1. GaTe [P63mc]: r2SCAN+rVV10 atomic volume 30.4 Å³ per atom [measured: GaTe (C2/m): volume 29.94 Å³/atom (diffraction)]
2. spinel MnGa2O4: PBE+U atomic volume 11.3 Å³ per atom
3. TaB2 (tantalum boride) [No. 194]: GGA-PBE atomic volume 9.8 Å³ per atom [measured: TaB2 (P6/mmm): volume 8.90 Å³/atom (diffraction)]
4. ScB7N8 [No. 38]: rev-vdW-DF2 atomic volume 9.6 Å³ per atom
5. LiMnAu2 intermetallic [No. 225], P = 2 GPa: GGA-PBE atomic volume 15.7 Å³ per atom
6. ZrNiSi2 (zirconium nickel silicide) [No. 31]: GGA-PBE atomic volume 14.5 Å³ per atom
7. NbVN2 (niobium vanadium nitride) [No. 25]: SCAN atomic volume 9.8 Å³ per atom
8. CdCl2 (cadmium chloride) [No. 166]: vdW-DF-cx atomic volume 24.9 Å³ per atom [measured: volume 24.94 Å³/atom (diffraction)]